Simulation summary

| Formula | Symmetry | Case | Method | Remark | Result | experimental value |
|---|---|---|---|---|---|---|
| Bi2 Ge2 S2 Te3 | R3m, No. 160 | Se substitutional on S (next to 3 Bi), 1 in 8 | r²SCAN+rVV10 | - | a-axis lattice constant 4.130 Å; c 52.02 Å; mean dopant-site bond length (CN = 3) 2.835 Å; lattice volume change on a per-atom basis 0.627 % | - |
| zinc(II) selenide | R-3m, No. 166 | - | rVV10 | - | atomic volume 23.6 Å³/atom | ZnSe (F-43m): volume 22.55 Å³/atom (diffraction) |
| gallium trifluoride | Cmcm, No. 63 | neutral vacancy on the F sublattice (site 4 of 4), 24-atom cell, Ga-rich | HSE06 | - | defect formation enthalpy ΔHf 2.02 eV | - |
| Ca1 Co1 Sb2 | - | (101) film, about 8 Å thick (on the ordered crystal's own axes), with Sn for the outermost Sb | LDA | - | workfunction 4.10 eV | - |
| Ca4 Mg1 | I4/m, No. 87 | neutral Mg antisite on the Ca site, 25-atom cell, Ca-rich | SG4 | doubtful: it includes the strain energy of another functional's geometry | defect formation enthalpy ΔHf 0.29 eV | - |
| Ag4 Al3 | Immm, No. 71 | neutral vacancy on the Ag sublattice (next to 7 Ag and 5 Al), 35-atom cell | HISS | - | electronic density of states near the Fermi level (within about 0.4 eV) 0.235 states/eV per atom | - |
| Mg1 O2 Sn1(010) slab | Ama2, No. 40 | 9.3 Å film | HSE06 | - | electron affinity (EA) 2.20 eV | - |
| Hf2 S1 Te3 | C2/m, No. 12 | - | r²SCAN+D3(BJ) | - | a-axis lattice constant 17.57 Å; b-axis length 3.889 Å; c 13.41 Å; density ρ 7.048 g/cm3; average nearest-neighbor distance 2.697 Å; conventional unit cell angle β 127.4 degrees | - |